Calculated properties

C11H24Cl6Al2Te2 [P-1] by LDA → calculated E_g 4.00 eV
Ni4Sn [#166] by PBEsol → electronic DOS in a window of about ±0.2 eV centered on the Fermi energy 1.441 states/eV per atom, spin polarisation in the vicinity of the Fermi level -62.44 %, largest on-site spin moment 0.646 Bohr magnetons
LiSr2AgP2 [#187] by AM05 → elastic stiffness c33 75.57 GPa, elastic stiffness c44 36.53 GPa, VRH Poisson's ratio 0.209, polycrystalline longitudinal elastic wave velocity v_l 4.931 km/s, shear sound speed (polycrystalline) 2.992 km/s, Debye temperature from elastic constants 350.0 K
Re3Pt12Co [#123] by r²SCAN+rVV10 (remark: doubtful: it includes the strain energy of another functional's geometry) → E_form 0.03 eV per atom
BiOF [#156] by LDA → hole conductivity effective mass (directional harmonic mean) 1.557 m0
MnFe3PtNi3 [#8] by HSE06 (remark: not the ground state) → electronic DOS in a window of about ±0.2 eV centered on the Fermi energy 0.358 states/eV per atom, spin polarisation in the vicinity of the Fermi level -45.51 %, largest on-site spin moment 3.869 Bohr magnetons
TaW2S2Se4 [#156], at 2 GPa by TM → electronic DOS in a window of about ±0.2 eV centered on the Fermi energy 0.300 states/eV per atom
AuRhS2 [#13] by r2SCAN (remark: without LO-TO splitting) → maximum zone-center phonon frequency (no LO-TO splitting) 409 cm⁻¹
GeSb [#53] by N12 → average volume per atom 22.9 Å3/atom
ordered TiIn0.8Al0.2 [#123] by PBEsol → average volume per atom 17.9 Å3/atom
Ga5Al3Sb8 [Amm2] by BLYP (remark: doubtful: it includes the strain energy of another functional's geometry) → E_form -0.26 eV per atom
CaAgAsS4 [C2] by LDA (remark: doubtful: it includes the strain energy of another functional's geometry) → E_form -0.62 eV per atom
NaLa2TaO6 [#14], +1.6% biaxial strain in the (100) plane by HSE06 → calculated smallest direct gap 5.763 eV
LiMgNiPb [F-43m] by PBEsol → B_0 69 GPa
CuAuAgSn2 [#156] by HSE06 → E_form 0.10 eV per atom
Ir2Co4PtGeSi4 [#107] by MACE-MPA-0 (machine-learned potential) (remark: without LO-TO splitting) → maximum zone-center phonon frequency (no LO-TO splitting) 379 cm⁻¹
NbZrB2 [Amm2] by OFR2 → average volume per atom 12.3 Å3/atom
Ca7Bi3O2 [#139], +1.6% biaxial strain in the (001) plane by HSE06 → average volume per atom 25.7 Å3/atom
Zr4WC4 [#87] by PET-OMat-S (machine-learned potential) → E_form -0.72 eV per atom
MnSn2O2Cl2 [C2/m], spins 120° spiral by HSE06 → net magnetic moment μ 0.00 μ_B/atom
Ga [#223] by PBEsol → average volume per atom 18.1 Å3/atom; vs expt.: Ga (Cmcm): volume = 18.63 Å³/atom (220 K, diffraction)
YGe3 [#139] by MACE-MPA-0 (machine-learned potential) → elastic stiffness c44 39.20 GPa, VRH Poisson's ratio 0.316
RnF3 [#14] by rVV10 → polycrystalline shear modulus in the Voigt-Reuss-Hill approximation 8.59 GPa, Hill-averaged Young's modulus 22.33 GPa, VRH Poisson's ratio 0.299
Cs2TlCl5 [#107] by PBEsol → hole conductivity effective mass (directional harmonic mean) 2.018 m0, polycrystalline shear modulus in the Voigt-Reuss-Hill approximation 3.18 GPa, Hill-averaged Young's modulus 8.65 GPa, elastic stiffness c11 14.80 GPa, elastic stiffness c12 7.42 GPa
Pb2SnS3 [Immm], started as Imm2 by SevenNet-0 (machine-learned potential) → B_0 50 GPa
HgPbSe [#156] by PBEsol → E_form -0.24 eV per atom
InAl4N2P3 [#160], +1% biaxial strain in the (0001) plane by r2SCAN → average volume per atom 17.5 Å3/atom
Li7TaO6 [#146] by GLLB-SC → hole conductivity effective mass (directional harmonic mean) 1.392 m0
AlGaS2Se [#8] by PBEsol → B_0 34 GPa
MgCu2SiS4 [#31], +1% biaxial strain in the (001) plane by HSE06 → cell parameter a 7.637 Å, cell length b 6.529 Å, cell length c 6.151 Å, calculated density 3.332 g/cm³, average nearest-neighbor distance 2.222 Å, shortest bond length from Mg to its first coordination sphere 2.440 Å; vs expt.: MgCu2SiS4 (Pmn21): a = 7.563, b = 6.448, c = 6.179 Å (single crystal, single-crystal X-ray diffraction, on the paper's own axes); unstrained MgCu2SiS4 (orthorhombic, Pmn21): density = 3.392 g/cm³ (from X-ray cell)
Ti6NiAs2 [#189] by HSE06 → average volume per atom 15.3 Å3/atom
AlAu5P [#123] by PBEsol (remark: without LO-TO splitting) → maximum zone-center phonon frequency (no LO-TO splitting) 230 cm⁻¹